Simulation summary

formula	symmetry	case	observed	functional	atomic volume [A^3/atom]
Hg3HfSe2Br6	P21/c	-	-	r2SCAN meta-GGA	30.9
tetragonal ZnPt5P	P4/mmm, no. 123	under 2.5 GPa	-	DFT (PBEsol)	14.6
monoclinic CdSnMg2Se4	C2/m, no. 12	-	-	PET-MAD-S 1.6 (machine-learned potential)	22.9
rhombohedral Tl2PbCaSe2Br2	R3m, no. 160	-	-	rev-vdW-DF2	32.0
Ba4Cu2Au	P1	Cm order	-	DFT (PBEsol)	36.4
monoclinic Sn2Ca4S3O5	Pm, no. 6	+0.5% equibiaxial strain in (001)	-	PET-OMat-S+D3(BJ) (machine-learned potential)	17.5
monoclinic HgMgSe2	Cm, no. 8	-	-	HSE06 hybrid DFT	27.9
rhombohedral GaIn3N4	R-3m, no. 166	under 5 GPa	-	GFN1-xTB (tight binding)	12.9
rhombohedral Sn2Pb5Se2Te5	R3m, no. 160	-	-	SevenNet-l3i5 (machine-learned potential)	33.1
cubic GaPd2Mn	Fm-3m, no. 225	-	-	MACE-MPA-0 (machine-learned potential)	15.0
trigonal Re2NbS4Se2	P3m1, no. 156	-	-	BEEF-vdW	21.5
Mn4N	Pm-3m	-1.6% uniaxial strain along [111]	unstrained Mn4N (Pm-3m): volume = 11.57 Å³/atom (diffraction)	MACE-MPA-0 (machine-learned potential)	10.4
Mg2Si	Pnma	-1.6% uniaxial strain along [001]	unstrained Mg2Si (Fm-3m): volume = 21.22 Å³/atom (diffraction)	r2SCAN meta-GGA	19.3
monoclinic Pt4SiGe3	Pm, no. 6	-2% equibiaxial strain in (100)	-	r2SCAN meta-GGA	15.8
Si2GeSn	Pmm2	+4.5% biaxial strain in the (001) plane	-	r2SCAN meta-GGA	25.3
orthorhombic AgIrHf	Cmcm, no. 63	-	-	OFR2	17.3
orthorhombic SiSSe	P2221, no. 17	-	-	r2SCAN+D3(BJ)	22.9
cubic SnInCu	F-43m, no. 216	-	-	r2SCAN meta-GGA	21.4
Sr2CoGa2O6	C2/m	-	-	PET-OMat-S (machine-learned potential)	14.3
AgZnSeH	R-3m	-	-	PBEsol+D3(BJ)	15.3
monoclinic GaIn3PAs3	Cm, no. 8	-	-	SevenNet-0 (machine-learned potential)	27.2
trigonal NaLaSeSO8	P3m1, no. 156	-	-	DFT (PBEsol)	15.2
rhombohedral Pd3Ca2As	R-3m, no. 166	-	-	DFT (PBEsol)	18.3
cubic GaCu3	Fm-3m, no. 225	-	-	HSE06 hybrid DFT	12.6
orthorhombic PdNbSi	Pnma, no. 62	-1% [100] uniaxial strain	-	r2SCAN+D3(BJ)+SOC	14.8
trigonal IrLi2CuH6	P-3m1, no. 164	-	-	DFT (PBEsol)	9.4
AlBNP	C2/m	at 5 GPa	-	vdW-DF2	13.3
trigonal HgPbS2	P3m1, no. 156	under 2 GPa	-	r2SCAN meta-GGA	29.1
orthorhombic MoCrAs2	Pmc21, no. 26	-	-	DFT (PBEsol)	14.7
monoclinic PtLa4PS2	P2/m, no. 10	-	-	r2SCAN meta-GGA	26.9
tetragonal Ir2BaBAs	I4mm, no. 107	-	-	DFT (PBEsol)	18.8
tetragonal Nb6Ta	I4/mmm, no. 139	+0.8% equibiaxial strain in (001)	-	MACE-MPA-0 (machine-learned potential)	18.4